Computed values

formula & symmetry & case & theory & remark & result & expt. \\
\hline
LiGaO2 & P3121 & - & r²SCAN & - & D_calc 4.34 g/cm3; energy above the lowest-energy combination of other phases 104 meV/atom; cohesive energy 4.64 eV/atom & LiGaO2 (orthorhombic, class 2mm, Pna21): density = 4.19 g/cm³ \\
Zr3Si2B4 & Immm & - & GGA-PBE & - & D_calc 5.35 g/cm3; cohesive energy 6.56 eV/atom; DOS at the Fermi level 0.29 per eV per atom & - \\
ReN2Cl4 & I4/m & - & r²SCAN+rVV10 & - & D_calc 4.01 g/cm3; energy above the lowest-energy combination of other phases 78 meV/atom; cohesive energy 3.84 eV/atom; DOS at the Fermi level 0.35 per eV per atom & - \\
TmHf4Ni5 & Amm2 & - & r²SCAN & 4f moments left out & magnetic moment per atom 0.0 μB/atom & - \\
K2RuSbO6 & R3 & - & r²SCAN & - & calculated minimum direct band gap 1.14 eV & - \\
ZrCuGe2 & P4/nmm & - & r²SCAN & - & magnetic moment per atom 0.0 μB/atom & - \\
V3W2Os3 & Pm & - & r²SCAN & - & formation energy per atom -0.2 eV/atom & - \\
Cs3NiO2(O2)2 & P-1 & - & PBE0 & - & Eg (PBE0) 2.84 eV & - \\
Li4SnS4 & I41 & - & r²SCAN & - & cell volume per atom 20 Å³ per atom & - \\
ThPb & P-6m2 & - & r²SCAN & - & cell volume per atom 36 Å³ per atom & ThPb (I41/amd): volume = 29.15 Å³/atom (diffraction) \\
BeCrO2 & P42/mmc & - & r²SCAN+U & - & formation energy per atom -2.4 eV/atom & - \\
Mn6FeOsIr2 & I41md & - & r²SCAN & - & formation energy per atom -0.2 eV/atom & - \\
V2O3 & Cmc21 & transition: Curie & r²SCAN+U fit to orders, Monte Carlo & - & Curie point from a fit to magnetic orderings 210 K & - \\
Mn2O3 & Immm & - & r²SCAN & - & D_calc 4.95 g/cm3; energy above the lowest-energy combination of other phases 83 meV/atom; cohesive energy 4.98 eV/atom; DOS at the Fermi level 0.24 per eV per atom & Mn2O3 (bixbyite, Ia-3): density = 5.02 g/cm³; Mn2O3 (phase not stated): cohesive energy = 4.71 eV per atom (heats of formation) \\
VRe3 & Ama2 & no spin & GGA-PBE & - & D_calc 17.20 g/cm3; cohesive energy 7.34 eV/atom; DOS at the Fermi level 0.97 per eV per atom & - \\
La6Pd7Bi6 & Cm & no spin & r²SCAN & - & cell volume per atom 27 Å³ per atom & - \\